Calculated properties

1. Sc4CoCu3 (P4/mmm): DFT (PBEsol) N(E) within ~0.2 eV of E_F 0.744 states/eV per atom, spin polarization near the Fermi level -0.41 %, G_Hill 44.67 GPa, isotropic Young's modulus in the Voigt–Reuss–Hill (VRH) scheme 117.2 GPa, stiffness matrix element C11 155.0 GPa, stiffness matrix element C12 75.94 GPa
2. Ge2Mg2STe3 (P4/mmm): HSE06 hybrid DFT computed energy band gap 0.24 eV
3. BaIrRhO6 (P312): vdW-DF-C09 (remark: doubtful: it includes the strain energy of another functional's geometry) enthalpy of formation -1.51 eV/atom
4. Nb5MoSn2 (P-4m2), (001) biaxial strain, ε = -2%: SOGGA11 atomic volume 18.0 Å^3/atom
5. Cu4Zn3 (Immm), under 2.5 GPa: r²SCAN+rVV10 atomic volume 11.9 Å^3/atom
6. CO2 (Pbcn): PET-OMat-S+D3(BJ) (machine-learned potential) atomic volume 15.4 Å^3/atom; vs observed: CO2 (Pa-3): volume = 14.82 Å³/atom (150 K, diffraction)
7. ordered AlAs0.125P0.375Sb0.5 (C2): SOGGA11 (remark: doubtful: it includes the strain energy of another functional's geometry) enthalpy of formation -0.45 eV/atom
8. Nb3B4 (Immm): DFT (PBEsol) enthalpy of formation -0.85 eV/atom
9. B4NAsSb2 (P3m1): r2SCAN meta-GGA atomic volume 14.2 Å^3/atom
10. ZrTaPt8 (Cmmm): HSE06 hybrid DFT (remark: doubtful: the k-mesh, or the interpolation on it, may be too coarse) N(E) within ~0.2 eV of E_F 0.758 states/eV per atom
11. C18H16Cl2N4O2S2 (P-1): HSE06+D3 a 6.016 angstrom, length of lattice vector b 8.712 angstrom, lattice parameter c 9.290 angstrom, theoretical density 1.559 g/cm³, ⟨d_NN⟩ 1.179 angstrom; vs observed: a = 6.01, b = 8.79, c = 9.26 Å (single crystal, 300 K, single-crystal X-ray diffraction, on the paper's own axes)
12. Pt7Sn (Fm-3m): DFT-LDA enthalpy of formation -0.17 eV/atom